Simulation summary

## bcc germanium
r2SCAN meta-GGA results
average volume per atom: 18.7 Å³ per atom
measured: Ge (Fd-3m): volume = 22.63 Å³/atom (diffraction)

## Ga3BN2P2 (space group P3m1), at 9 GPa
r2SCAN meta-GGA results
average volume per atom: 13.3 Å³ per atom

## B6PN3Sb2 (space group P3m1)
DFT (PBEsol) results
average volume per atom: 10.4 Å³ per atom

## C4H12Br6O4Ta2 (space group P-1), at 0.5 GPa
r²SCAN+D3(BJ)-ATM+SOC results
average volume per atom: 14.2 Å³ per atom
measured: C4H12Br6O4Ta2 (P-1) at ambient pressure: volume = 14.38 Å³/atom (100 K, diffraction)

## Mn2FeCoC4 (space group I-4)
DFT (PBEsol) results
average volume per atom: 9.5 Å³ per atom

## In3GeBi (space group P21/m)
MACE-MPA-0 (machine-learned potential) results
average volume per atom: 27.1 Å³ per atom

## barium silicide (space group P4332), +1.2% biaxial strain in the (001) plane
DFT (PBEsol) results
average volume per atom: 25.2 Å³ per atom
measured: unstrained BaSi2 (P-3m1): volume = 25.20 Å³/atom (diffraction)

## CB4Cl6O (space group R3m)
rev-vdW-DF2 results
average volume per atom: 21.2 Å³ per atom
measured: volume = 22.69 Å³/atom (292 K, diffraction)

## CaOF (space group C2/m), +2.4% biaxial strain in the (001) plane
r²SCAN+rVV10 results
average volume per atom: 13.2 Å³ per atom

## SrY2H8 (space group P4/mmm)
mBEEF results
average volume per atom: 15.2 Å³ per atom

## AgAuB2O4 (space group C2)
HSE06+D3 results
average volume per atom: 12.9 Å³ per atom

## Sc4PtNi2Al (space group R-3m), -1.5% biaxial strain in the (0001) plane
PET-OMAD-S (machine-learned potential) results
average volume per atom: 16.5 Å³ per atom

## quaternary Heusler MnFeCoGa (space group F-43m)
MACE-MPA-0 (machine-learned potential) results
average volume per atom: 11.9 Å³ per atom

## Y3Pd2Al7 (space group R-3m)
DFT (PBEsol) results
average volume per atom: 18.5 Å³ per atom

## SnSSe (space group Pbcm)
PBEsol+D3(BJ) results
average volume per atom: 27.2 Å³ per atom

## SnSb3 (space group R-3m)
r2SCAN meta-GGA results
average volume per atom: 30.7 Å³ per atom

## WPO4 (space group Cmcm), at 15 GPa
N12 results
remark: doubtful: the cells may be in different spin or electronic states, so their differences needn't come from the stated change
average volume per atom: 9.8 Å³ per atom

## CsAgCdS2 (space group I-4m2)
SevenNet-0 (machine-learned potential) results
average volume per atom: 27.8 Å³ per atom

## IrSbTe (space group P213), +1% biaxial strain in the (111) plane
r2SCAN meta-GGA results
average volume per atom: 22.6 Å³ per atom

## V8CrW (space group C2/m)
r2SCAN meta-GGA results
average volume per atom: 13.3 Å³ per atom

## ScAl3N4 (space group Amm2), Amm2 order
r2SCAN meta-GGA results
average volume per atom: 11.4 Å³ per atom

## YRu2BP (space group Cmcm)
DFT (PBEsol) results
average volume per atom: 14.7 Å³ per atom

## Pb6S2SeTe3 (space group Pmmm), -1.5% biaxial strain in the (001) plane
HSE06 hybrid DFT results
average volume per atom: 30.7 Å³ per atom

## SnGaCl5 (space group Immm)
SevenNet-l3i5 (machine-learned potential) results
average volume per atom: 29.4 Å³ per atom